1. CuRhO2 (P63/mmc): M05-2X calculated smallest direct gap 6.638 eV
2. MgAu2ZnIn (P3m1, #156): optB88-vdW density of states within about 0.2 eV of the Fermi level 0.258 states/eV per atom
3. PNO2F6 (Cmmm, #65), at p = 1 GPa: rVV10 lowest optical phonon at the zone centre (negative if imaginary) 15.45 cm⁻¹
4. Zr2CuZn (P4/mmm, #123): mBEEF volume 17.8 Å³ per atom
5. chalcopyrite CuBSe2, -4.5% [001] uniaxial strain, lateral dimensions fixed: DFT-HSE06 calculated smallest direct gap 2.074 eV, energy relative to the unstrained cell 15.21 meV/atom, uniaxial stress, positive in tension -6.371 GPa
6. Na2TeBr4I2 (I4/m, #87): DFT-PBEsol (remark: without LO-TO splitting) top optical phonon 170 cm⁻¹
7. RbYIn2Br6 (R3, #146): SevenNet-0 (machine-learned potential) shear modulus (Hill average) 2.36 GPa, Young's modulus (Hill average) 6.62 GPa, elastic constant C11 18.99 GPa, elastic constant C12 15.66 GPa, elastic constant C13 8.39 GPa, elastic constant C33 11.31 GPa
8. ordered CsPbICl1.5Br0.5 (Amm2, #38): BEEF-vdW (remark: doubtful: the cell and its end members may not have kept one structure) energy of mixing from Cs2Pb2Cl5Br and Cs2Pb2I5Br in the Amm2 structure 5.979 meV/atom
9. AgZn2InSe4 (I-42m, #121): DFT-r2SCAN volume 25.3 Å³ per atom
10. ordered In0.8Ga0.2P0.8Sb0.2 (Imm2, #44), at p = 6 GPa: DFT-PBEsol lowest optical phonon at the zone centre (negative if imaginary) 16.29 cm⁻¹
11. NbRhAl2 (P4/mmm, #123): DFT-PBEsol energy of formation -0.69 eV per atom
12. Zn2Y2Cu2As3P (Cm), -2% biaxial strain in the (001) plane: r2SCANh+SOC volume 18.6 Å³ per atom
13. BaCu2InSn (I-4m2, #119): DFT-r2SCAN resistivity from phonons at 300 K (in the basal plane) 17.82 μΩ cm, resistivity from phonons at 300 K (along c) 42.37 μΩ cm, electron-phonon coupling constant λ 0.499, electrons' mean free path at 300 K 6.740 nm
14. CsTl2NbTe4 (I-42m, #121): DFT (LDA) (remark: doubtful) mean electron mass 0.90 electron masses
15. Zr6Zn2P (P-62m): DFT-HSE06 energy of formation -0.52 eV per atom
16. CdBe4Te5 (I-4m2, #119): mBEEF (remark: doubtful: it includes the strain energy of another functional's geometry) energy of formation -0.46 eV per atom
17. LaPdMnGe2 (I-4m2), -1% biaxial strain in the (110) plane: DFT-PBEsol (remark: without LO-TO splitting) top optical phonon 239 cm⁻¹
18. K2ThPbSeS3 (Pm, #6): rev-vdW-DF2 hole mass (harmonic mean over directions) 0.657 m_e
19. GaS (gallium(II) sulfide) (R-3m, #166), -1% uniaxial strain parallel to [0001]: HSE06+D3(BJ) calculated smallest direct gap 2.546 eV [observed: GaS (3-layer polytype, R-3m): band gap 2.55 eV (film, room-temperature photoluminescence)]
20. HgGa2Se4 (mercury gallium selenide) (P-42m, #111): PET-OMat-S (machine-learned potential) energy of formation -0.48 eV per atom
21. CuNiSi4 (R-3m, #166): DFT-PBEsol volume 13.8 Å³ per atom
22. ordered Mg0.4Zn0.6S (I4/mmm, #139): DFT-r2SCAN energy of formation -1.08 eV per atom
23. TiCoSi (P4/nmm, #129), at p = 10 GPa: BEEF-vdW lowest optical phonon at the zone centre (negative if imaginary) 172.8 cm⁻¹
24. BaCuGa2 (R-3m, #166): DFT-HSE06 calculated band gap 0.00 eV